{"formula": "tetragonal In3PTe2", "sg": "I4/mmm", "xc": "TM", "mean atomic volume [Å³/atom]": 26.0}
{"formula": "rhombohedral La4Ti3O12", "sg": "R-3", "case": "+2.4% (11-20) biaxial strain, out-of-plane dimension fixed", "measured": "La4Ti3O12 (R-3): optical gap = 3.9 eV (at an unstated temperature, from a diffuse-reflectance Tauc plot, on a powder)", "xc": "HISS", "calculated Eg (direct) [eV]": 5.290}
{"formula": "monoclinic W3Si5Ge", "sg": "C2", "xc": "HSE", "calculated energy gap [eV]": 0.37}
{"formula": "rhombohedral Ba2LaTaSe6", "sg": "R-3", "xc": "r²SCAN", "remark": "doubtful", "average high-frequency dielectric constant": 8.751, "polarization-averaged long-wavelength refractive index": 2.958}
{"formula": "In3GaSeS3", "sg": "Pm", "case": "-2% biaxial strain in the (001) plane", "xc": "HSE", "lattice parameter a [Å]": 4.975, "cell length b [Å]": 3.835, "unit-cell edge length c [Å]": 10.43, "mass density [g/cm^3]": 4.920, "average nearest-neighbour interatomic distance [Å]": 2.472, "shortest Ga nearest-neighbour distance [Å]": 2.333}
{"formula": "RbLi2BiBr3Cl3", "sg": "P1", "case": "+1% biaxial strain in the (100) plane, other dimensions held", "xc": "r²SCAN", "softest optical mode frequency at q = 0 (negative if unstable) [1/cm]": 36.70, "average high-frequency dielectric constant": 2.888, "polarization-averaged long-wavelength refractive index": 1.700}
{"formula": "La2NiPd3As4", "sg": "C222", "xc": "MS-PBEl", "remark": "doubtful: it includes the strain energy of another functional's geometry", "energy relative to the composition-weighted average of LaNi2As2 and LaPd2As2 in their I4/mmm forms [meV atom⁻¹]": 13.03}
{"formula": "rhombohedral ScInSSe", "sg": "R3m", "xc": "PET-OMat-S (machine-learned potential)", "E_form [eV atom⁻¹]": -1.24}
{"formula": "CdMnS2", "sg": "Pmm2", "xc": "GGA-PBEsol", "remark": "not the ground state", "bulk elastic modulus [GPa]": 64}
{"formula": "Ba2SrS3", "sg": "P-3m1", "xc": "GGA-PBEsol", "softest optical mode frequency at q = 0 (negative if unstable) [1/cm]": 67.12, "average high-frequency dielectric constant": 4.977, "average lattice thermal conductivity at 300 K [W/m·K]": 4.356, "lattice thermal conductivity perpendicular to the c axis at 300 K [W/m·K]": 4.236, "c-axis lattice thermal conductivity at 300 K [W/m·K]": 4.597, "average lattice thermal conductivity of the isotopically pure crystal at 300 K [W/m·K]": 4.375}
{"formula": "rhombohedral Ba2CoGa", "sg": "R3m", "xc": "r²SCAN", "remark": "without LO-TO splitting", "ω_max(Γ) [1/cm]": 187}
{"formula": "tetragonal TaNi2Si2", "sg": "I4/mmm", "case": "lattice fixed to that of HfNi2Si2", "xc": "BLYP", "mean density of states in a window of roughly ±0.2 eV centred on EF [states/eV per atom]": 0.536}